Simulation summary

With DFT-r2SCAN, we obtain for monoclinic Zr6CN5 (C2/m) (+2% uniaxial strain along [010]) a volume of 12.4 Å^3/atom. Calculations on RbYbSe2 (R-3m) (-0.5% biaxial strain in the (0001) plane) with DFT-r2SCAN (remark: doubtful: two programs disagree under PBEsol) yield a volume of 29.4 Å^3/atom. Calculations on rhombohedral cesium cadmium indium chloride (Cs4CdIn2Cl12) (R-3m) with MS0 yield a volume of 30.9 Å^3/atom. Calculations on tetragonal Sr3NiN2O (P4/mmm) with DFT-PBEsol yield a volume of 17.5 Å^3/atom. Calculations on hexagonal calcium silver arsenide (CaAgAs) (P-6m2) with DFT-r2SCAN yield a volume of 23.0 Å^3/atom. As measured, CaAgAs (P-62m) has a volume of 21.32 Å³/atom (diffraction). With DFT-PBEsol, we obtain for trigonal indium silver cobalt antimonide (In3Ag2Co2Sb3) (P3m1) a volume of 20.7 Å^3/atom. Calculations on BaLu2O4 (Fd-3m) with DFT-PBEsol yield a volume of 16.5 Å^3/atom. With HSE06+D3, we obtain for trigonal AlAsSiS (P3m1) (+1% biaxial strain in the (0001) plane) a volume of 23.1 Å^3/atom. Calculations on rhombohedral lead tin telluride (Pb4Sn3Te7) (R3m) (-2.4% biaxial strain in the (0001) plane) with DFT-r2SCAN yield a volume of 32.9 Å^3/atom. With DFT-r2SCAN, we obtain for rhombohedral intermetallic HfPd4Al3 (R-3m) (-1% biaxial strain in the (0001) plane) a volume of 15.2 Å^3/atom. Calculations on Ni3N2 (R-3c) with DFT-r2SCAN yield a volume of 9.3 Å^3/atom. With DFT-r2SCAN, we obtain for orthorhombic lanthanum yttrium scandium phosphide (LaY2ScP4) (Imma) (Imma order with 46% unlike pairs) a volume of 23.2 Å^3/atom.